Calculated properties

| formula | space group | system | measured | functional | remark | calculated band gap [eV] |
|---|---|---|---|---|---|---|
| MoReSn2S8 | P3m1 | - | - | rev-vdW-DF2 | - | 0.00 |
| Na2FeO3 | Cmc2_1, no. 36 | -0.5% isotropic strain within the (001) plane | - | PBE0 | doubtful: the step to a band edge, which was taken from another method's bands, may not hold here | 2.94 |
| WMoSeTe3 | P3m1, no. 156 | -0.8% isotropic strain within the (0001) plane | - | GLLB-SC | - | 0.99 |
| Au4Al5Sn3 | P-42m | - | - | PBEsol | - | 0.00 |
| Th3Al2 | P4/mbm, no. 127 | +3% isotropic strain within the (001) plane | unstrained Th3Al2 (tetragonal, P4/mbm): band gap = 0 eV (a metal, no gap) | r2SCAN | - | 0.00 |
| HfSn2SiO8 | C2/m, no. 12 | - | - | HSE06@PBE | - | 3.90 |
| ZB InP | - | applied [110]–[001] shear of +1.2% | unstrained InP (F-43m): band gap = 1.35 eV (300 K) | GW (G₀W₀@PBE) | - | 0.99 |
| Y2InGaO6 | P-6m2, no. 187 | at p = 4 GPa | - | PBEsol | - | 2.43 |
| In2SeS | - | free-standing 2D crystal, both in-plane lattice constants changed by +2.4% | - | HSE06@PBE | - | 1.90 |
| BiGaO3 | R-3c, no. 167 | fixed InGaO3 cell | - | HSE06@PBE | - | 3.67 |
| RuSi | P2_13, no. 198 | fixed NiSi cell | unstrained RuSi (P213): band gap = 0.26 eV (electrical transport) | PBEsol | - | 0.22 |
| YAl3N4 | Cmmm, no. 65 | -1.5% isotropic strain within the (001) plane | - | PBE | - | 1.68 |
| NaSeH | Pbcm | - | - | revPBE+D3(BJ) | - | 2.49 |
| BeGeS3 | R3m, no. 160 | -0.8% isotropic strain within the (0001) plane | - | LDA | - | 0.42 |
| GeSnO2 | P4mm, no. 99 | fixed CdSnO2 cell | - | LDA | - | 1.08 |
| Ti3GeO8 | P2, no. 3 | - | - | revPBE | - | 2.23 |
| RbMg4ScAs4 | P2/m, no. 10 | - | - | HSE03 | - | 0.93 |
| Ge2SbBiTe5 | P3m1, no. 156 | - | - | rSCAN | - | 0.40 |
| CdSnP2 | P3m1 | +1.5% uniaxial strain along [11-20] | unstrained CdSnP2 (chalcopyrite, I-42d): band gap = 1.17 eV (298 K, direct) | PBE | - | 0.00 |
| InGa2Al3N6 | P3m1 | -0.8% biaxial strain in the (11-20) plane | - | HSE06@PBE | - | 2.27 |
| β-InSe | P63/mmc | - | band gap = 1.34 eV (single crystal, 17 K, optical absorption edge) | LDA | - | 0.15 |
| Hf3Au4 | R-3, no. 148 | - | - | r²SCAN+SOC | - | 0.00 |
| Mo3ReS6Se2 | Cm, no. 8 | biaxially strained by -2.25% in the (100) plane, cell otherwise fixed | - | PBE+D3(BJ) | - | 0.00 |
| BaTe2 | I4/mcm | +1% biaxial strain in the (001) plane | - | GW (G₀W₀@PBE) | - | 1.05 |
| TiMoSe4 | Imma | - | - | PBE+rVV10L | - | 0.00 |
| PbSnSSe | R3m, no. 160 | applied [1-100]–[0001] shear of +2.25% | - | HSE06 | - | 0.44 |
| La2CdGe | Amm2 | - | - | WC | - | 0.00 |
| Li2Ni3F8 | R-3m, no. 166 | - | - | LDA (VWN) | - | 1.01 |
| cubic BaTiO3 | Pm-3m, no. 221 | -0.75% isotropic strain within the (110) plane | unstrained BaTiO3 (Pm-3m): band gap = 3.41 eV (thermal gap from high-temperature equilibrium conductivity (above 600 C), conductivity minimum vs PO2) | HSE06 | - | 3.02 |
| L21 Ni2ZnGe | - | at p = 3 GPa | - | PBEsol | - | 0.00 |
| SnMgGe2N4 | Cm | - | - | LDA | - | 0.76 |
| Cs2SnPbCl3Br3 | Pm, no. 6 | at p = 1.5 GPa | - | LDA | - | 0.99 |